Computed values

At the r2SCAN+U level, NiVCl6 in P-31m shows a mean atomic volume of 25.0 Å3/atom.
According to r²SCAN, rhombohedral Li2ZrTeO6 in No. 146 has a rigidity modulus of 97 GPa and a Young's modulus E of 235 GPa.
At the r2SCAN+U level, Rb6Ni5Mn6O23 in P1 shows a net spin moment of 0.00 μ_B/atom.
At the r²SCAN level, rhombohedral KPdRhF6 in No. 146 shows a net spin moment of 0.22 μ_B/atom.
According to PBE, monoclinic AgMnF4 in No. 14 has a calculated density of 4.45 g/cm^3, a ΔE vs. competing phases of -1 meV/atom and a cohesive energy of 3.82 eV/atom.
At the r2SCAN+rVV10 level, rhombohedral Y8As3I8 in No. 166 shows a calculated density of 5.23 g/cm^3, a ΔE vs. competing phases of 34 meV/atom, a cohesive energy of 4.49 eV/atom and a density of states at the Fermi energy of 0.28 per eV per atom.
According to r²SCAN, hexagonal U2Ta in No. 191 has a bulk modulus of 161 GPa.
At the r²SCAN level, cubic EuThRh2H6 in No. 225 shows a mean atomic volume of 10.5 Å3/atom.
At the r2SCAN+rVV10 level, rhombohedral AgSiAs in No. 160 shows a calculated density of 5.15 g/cm^3, a ΔE vs. competing phases of 161 meV/atom and a cohesive energy of 3.60 eV/atom.
At the r2SCAN+U level, MnZrV2O8 in C2/m shows a maximum magnetic moment on an individual atom of 4.16 μ_B, a spontaneous magnetization of 0.00 T and an E(lowest non-FM order) − E(FM) of -3 meV per magnetic atom.
According to r²SCAN, BeP2O6 in I-42m has a calculated density of 2.00 g/cm^3, a ΔE vs. competing phases of 13 meV/atom and a cohesive energy of 5.56 eV/atom.
At the r²SCAN level, tetragonal GdPt3P in No. 129 shows a calculated density of 14.55 g/cm^3, a ΔE vs. competing phases of -27 meV/atom, a cohesive energy of 5.97 eV/atom and a density of states at the Fermi energy of 0.41 per eV per atom.
According to r²SCAN, tetragonal LaCoOsB2 in No. 119 has a net spin moment of 0.00 μ_B/atom.
According to PBE, C15 NpFe2 in No. 227 has a mean atomic volume of 14.4 Å3/atom. In experiments on it, the volume is 15.19 Å³/atom (diffraction).
According to r2SCAN+U, MnThI6 in P-31c (remark: the magnetic order is undecided) has a maximum magnetic moment on an individual atom of 4.65 μ_B, a spontaneous magnetization of 0.00 T and an E(lowest non-FM order) − E(FM) of 0.0 meV per magnetic atom.
According to r²SCAN, tetragonal CoPt2Cu in No. 139 has a calculated density of 15.77 g/cm^3 and a cohesive energy of 5.14 eV/atom.